Crystal; Symmetry; System; Method; Remark; Result; experiment
lead tin zinc selenide (Pb2SnZnSe4); Pm; on the lattice of Pb2SnZnS4; r²SCAN; -; "onset of strong absorption (10 per μm) 2.046 eV; reflectance at 589 nm 36.54 %; refractive index at 589 nm 3.981; extinction coefficient at 589 nm 0.530; refractive index at 193 nm 1.405; extinction coefficient at 193 nm 1.999"; -
calcium bismuth tantalum oxide (Ca2BiTaO6); Fm-3m; -; vdW-DF-cx; -; computed smallest direct gap 1.896 eV; -
CH5NSe2; Pc; at 4 GPa; HSE06+D3; -; computed band gap 1.49 eV; -
lanthanum aluminum selenide (LaAlSe2); Cm; at 6 GPa; r²SCAN; -; "onset of strong absorption (10 per μm) 1.321 eV; reflectance at 589 nm 44.01 %; refractive index at 589 nm 4.044; extinction coefficient at 589 nm 1.857; refractive index at 193 nm 2.064; extinction coefficient at 193 nm 2.201"; -
Cs2Ba2AsSb; P4mm; -; SevenNet-0 (machine-learned potential); doubtful: it relaxed to a cell whose proportions differ from the given one's by over 8%; bulk modulus 15 GPa; -
B4P3Sb; Amm2; -; r²SCAN; -; "shear modulus (Hill average) 139.2 GPa; Young's modulus (Hill average) 317.2 GPa; Poisson's ratio (Hill average) 0.140; Vickers hardness (empirical estimate) 21.01 GPa; longitudinal speed of sound in a polycrystal 9.044 km/s"; -
Sn5Ge10C; P3m1; -; MACE-MPA-0 (machine-learned potential); -; volume 25.6 Å³ per atom; -
scandium indium telluride (ScInTe3); Cmc2_1; -4.5% uniaxial strain along [100], other dimensions held; HSE06+D3; -; "computed smallest direct gap 1.179 eV; energy relative to the unstrained cell 14.23 meV/atom; uniaxial stress, positive in tension -3.061 GPa"; -
SrHfGe2O6; F-43m; on the lattice of SrHfPb2O6; TASK; doubtful; mean electron mass 0.46 electron masses; -
HfTiSSe2Te; Pm; +4.5% shear strain between [001] and [010]; rev-vdW-DF2; -; shear stress 1.750 GPa; -
Hf-Ga compound Hf2Ga3; Cmcm; -; PET-OMat-S (machine-learned potential); -; volume 18.0 Å³ per atom; Hf2Ga3 (Fdd2): volume = 17.53 Å³/atom (diffraction)
Fe7Pd; Pmmm; -; rVV10; -; computed band gap 0.00 eV; -
Cu-Pt compound Cu5Pt7; P3m1; -; PET-OMat-S (machine-learned potential); -; lowest optical phonon at the zone centre (negative if imaginary) -30.79 cm⁻¹; -
Hf4CrN4; I4/m; on the lattice of Hf4TiN4; r²SCAN; -; "density of states within about 0.2 eV of the Fermi level 0.326 states/eV per atom; spin polarisation near the Fermi level 6.09 %; largest spin moment on one atom 2.350 μB"; -
bismite (Bi2O3); -; +4.5% biaxial strain in the (001) plane; GGA-PBEsol; -; volume 17.3 Å³ per atom; unstrained Bi2O3 (P21/c): volume = 16.51 Å³/atom (diffraction)
B6NAs5; Pmm2; -; GFN1-xTB (tight binding); without LO-TO splitting; top optical phonon 819 cm⁻¹; -
AuSbS2; Pnma; at 3 GPa; r²SCAN; -; volume 22.3 Å³ per atom; -
β-KrF2; P4_2/mnm; at 2 GPa; r²SCAN+D3(BJ); doubtful; mean electron mass 0.97 electron masses; -
chromium germanide (Cr7Ge); Pm-3; -2% biaxial strain in the (111) plane; HISS; -; volume 11.2 Å³ per atom; -
scandium tin oxide (Sc6Sn2O); P-3m1; -; HSE; doubtful: it includes the strain energy of another functional's geometry; energy of formation -1.11 eV per atom; -
cesium calcium phosphide (CsCaP); P4/nmm; -; mBEEF; -; volume 35.9 Å³ per atom; -
Ir-Ni compound Ir7Ni3; C2/m; -; SevenNet-0 (machine-learned potential); without LO-TO splitting; top optical phonon 203 cm⁻¹; -
yttrium germanide (Y3Ge7); Cmmm; +2.4% biaxial strain in the (001) plane; r²SCAN; -; "density of states within about 0.2 eV of the Fermi level 0.359 states/eV per atom; energy relative to the unstrained cell 9.352 meV/atom; mean in-plane stress, positive in tension 2.839 GPa"; -
HgGa4As4S; R3m; -; PET-OMat-S (machine-learned potential); -; lowest optical phonon at the zone centre (negative if imaginary) 26.03 cm⁻¹; -
Cd4GeSiO8; P2/m; -; mBJ; -; mean electron mass 0.29 electron masses; -
Mg2Hg2STe3; P3m1; -; r²SCAN; -; "elastic constant C44 10.94 GPa; Poisson's ratio (Hill average) 0.363; longitudinal speed of sound in a polycrystal 3.215 km/s; transverse speed of sound in a polycrystal 1.490 km/s; elastic Debye temperature 157.2 K"; -
Mn-Co-Sn compound Mn3Co4Sn2; P-3m1; -; GGA-PBEsol; -; net moment 1.44 μB per atom; -
indium gallium aluminum nitride (In2GaAlN4); Imm2; +1% biaxial strain in the (001) plane; HSE; -; "longest distance from Al to its first shell of neighbours 1.944 Å; strain normal to the (001) plane -1.233 %"; -
C2H2N2Se; Pnma; -; r²SCAN+D3(BJ); -; volume 15.2 Å³ per atom; -
ZrMoCrN3; Imm2; -; GGA-PBEsol; -; volume 10.1 Å³ per atom; -
magnesium mercury platinum silicide (MgHgPt3Si); R3m; -; r²SCAN+D3(BJ); -; volume 16.2 Å³ per atom; -
Sr2PtCd; R3m; -; GGA-PBEsol; -; volume 34.8 Å³ per atom; -